Formula  Symmetry  System  expt.  Functional  Remark  Result
Mg1 O3 Zn2  P21  neutral O vacancy (V_O) (next to 3 Mg and 1 Zn), 24-atom cell, from the pure elements  -  MACE-MPA-0 (machine-learned potential)  -  E_f 6.0 eV
B2 La1 Ru3  P6/mmm  -  -  RPBE  -  electronic DOS in a window of about ±0.4 eV centered on the Fermi energy 0.722 states/eV per atom
ordered Na1.5Li1.5Bi  P-6m2  Se atom occupying a Bi lattice site (Se_Bi) (next to 2 Li and 9 Na), 1 in 6  -  LDA  -  calculated E_LUMO − E_HOMO 0.000 eV
Cd2SnO4  Pbam  -  -  HSE06@PBE  -  calculated lowest direct band-gap energy E_dir 1.996 eV
Ge3Si  Imm2  (010) surface, 19.6 Å film, hydrogen-capped  -  r2SCAN+D3(BJ)  -  E_vac − E_VBM 4.3 eV
Cu7 In1 O4  C2/m  neutral In interstitial (In_i), 36-atom cell, from the pure elements  -  LAK  doubtful: it includes the strain energy of another functional's geometry  E_f 1.9 eV
ordered Ga0.4Al0.6As  P1  neutral Ga vacancy (V_Ga) (site 1 of 2), 30-atom cell, from the pure elements  -  PBE  doubtful: it includes the strain energy of another functional's geometry  E_f 3.1 eV
S3 Se2 Te1 W3  Cm  -  -  PET-OMAD-S+D3(BJ) (machine-learned potential)  without LO-TO splitting  top zone-centre optical mode 414 cm^-1
zinc-blende MgTe  -  -  band gap 3.6 eV  PBEsol  -  calculated bandgap 2.2 eV
Ge2 Pt3 Zn3  Pm  Mg atom occupying a Zn lattice site (Mg_Zn) (next to 5 Pt and 1 Zn), 16.7% Mg  -  r2SCAN  -  electronic DOS in a window of about ±0.4 eV centered on the Fermi energy 0.301 states/eV per atom
Lu1 Mg1  -  slab cut parallel to the (11-20) plane, about 10 Å thick  -  PBEsol  -  work function φ 3.3 eV
ordered Ga0.5Al0.5As  P3m1  neutral As vacancy (V_As) (next to 1 Al and 3 Ga), under +2.4% of biaxial strain in the (0001) plane, 32-atom cell  -  LAK  doubtful  net spin magnetization integrated over the cell 0.333 μ_B; maximum local spin moment 0.067 μ_B
Al1 Tl1  R-3m  -  -  PBEsol  doubtful  c-axis lattice parameter 15.09 Å
In2 N4 Sc1 Y1  R-3m  neutral Y antisite on the Sc site (Y_Sc), 32-atom cell, from the pure elements  -  PBE  -  E_f 0.2 eV
Ca1 Ga2 Sb2  R-3m  (11-20) face, 6.5 Å film  -  PBE  doubtful  electronic DOS in a window of about ±0.2 eV centered on the Fermi energy 0.145 states/eV per atom
ordered Ba0.5Sr0.25Ca0.25TiO3  I4/mmm  -  -  r2SCAN  doubtful: it includes the strain energy of another functional's geometry  E_form -3.4 eV per atom